Computed values

RbTlPb2Se6 [P1]
functional: DFT-r2SCAN
density: 5.78 g/cm³
cohesive energy: 2.79 eV/atom

Cs3BiBr6 [P21/c]
functional: DFT-PBE
theoretical band gap: 3.57 eV

V3Cr3BP2 [P-62m], ISPIN = 1
functional: DFT-r2SCAN
energy of formation: -0.62 eV/atom

BaSrAg2As2 [P-3m1]
functional: DFT-HSE06
theoretical band gap: 0.48 eV

Na2LaBiS4 [I-4m2]
functional: r2SCAN+rVV10
density: 4.53 g/cm³
energy above competing phases: 11 meV/atom
cohesive energy: 4.16 eV/atom

Cu2MnO3 [Cm]
functional: r2SCAN+U
theoretical least direct gap: 0.33 eV

PNCl2 [Ama2]
functional: rev-vdW-DF2
density: 2.16 g/cm³
energy above competing phases: 23 meV/atom
lab value: PNCl2 (orthorhombic, Pnma): density = 1.98 g/cm³

LiGaO2 [P41212]
functional: DD-RSH-CAM with spin-orbit coupling
theoretical band gap: 7.25 eV
lab value: LiGaO2 (Pna21): optical gap = 5.6 eV (at an unstated temperature, on a sample made by ion exchange)

V2P2O7 [C2/m]
functional: r2SCAN+rVV10
net moment: 0.00 μB/atom

Li2EuO2 [P-3m1]
functional: DFT-r2SCAN
remark: the magnetic order is undecided
net moment: 1.40 μB/atom

LiSnN [R3m]
functional: DFT-HSE06
theoretical band gap: 1.56 eV

Na2LaAcS4 [R-3m]
functional: DFT-HSE06
theoretical band gap: 3.45 eV

PuNi4Cd [F-43m]
functional: DFT-r2SCAN
energy of formation: -0.22 eV/atom

Ba2CaB6O12 [R-3m]
functional: DFT-r2SCAN
energy of formation: -2.88 eV/atom

BiMnO(BO3) [Pnma]
functional: r2SCAN+U
largest atomic moment: 4.16 μB
magnetisation: 0.00 T
lead of parallel spins over the best other order: -21.5 meV per magnetic atom

U4Os7Si6 [Im-3m]
functional: DFT-PBE
largest atomic moment: 0.66 μB
magnetisation: 0.10 T
size of the spin polarisation at Fermi level: 75 %
lead of parallel spins over the best other order: 2 meV per magnetic atom

LiYSiSe4 [Ama2]
functional: r2SCAN+rVV10
energy of formation: -1.31 eV/atom

BeNi2F9 [P1]
functional: r2SCAN+U
remark: the magnetic order is undecided
net moment: 0.25 μB/atom

LiBC2N4 [Pc]
functional: DFT-HSE06
theoretical band gap: 6.55 eV

alpha-RbN3
functional: DFT-HSE06
energy of formation: -0.05 eV/atom
lab value: formation enthalpy = -0.42 kJ/mol (298 K)

Na3ICl2 [Cmcm]
functional: DFT-PBE
theoretical band gap: 3.85 eV

NaCdCl3 [R-3m]
functional: vdW-DF3-opt2
volume: 26.6 Å³/atom

SbBO3 [Pna21]
functional: r2SCAN+D4
density: 4.40 g/cm³
energy above competing phases: 53 meV/atom

NaYSi2O4(OH)4 [P21]
functional: r2SCAN+rVV10
density: 3.32 g/cm³
energy above competing phases: 17 meV/atom
cohesive energy: 5.34 eV/atom

BaZnSbF [P4/nmm]
functional: DFT-r2SCAN
theoretical band gap: 0.00 eV

CaY2Al3Si3 [P-62m]
functional: DFT-r2SCAN
theoretical band gap: 0.00 eV

Mg2ThBr6 [P3m1]
functional: r2SCAN+rVV10
density: 5.02 g/cm³
energy above competing phases: 6 meV/atom
cohesive energy: 3.77 eV/atom

vacancy-ordered double perovskite Rb2PtBr6
functional: r2SCAN+rVV10
density: 5.08 g/cm³
energy above competing phases: -129 meV/atom
cohesive energy: 3.04 eV/atom

BiMnS2Br [C2/m]
functional: DFT-r2SCAN
density: 5.71 g/cm³
energy above competing phases: -3 meV/atom
cohesive energy: 3.38 eV/atom

K2MgI4 [Cmmm]
functional: r2SCAN+rVV10
volume: 44.8 Å³/atom

K2SrP4O12 [I-4]
functional: DFT-r2SCAN
density: 2.84 g/cm³
energy above competing phases: -13 meV/atom
cohesive energy: 5.29 eV/atom
lab value: density = 2.838 g/cm³ (tetragonal, X-ray diffraction)

C2N2S [Cmce]
functional: r2SCAN+D4
net moment: 0.00 μB/atom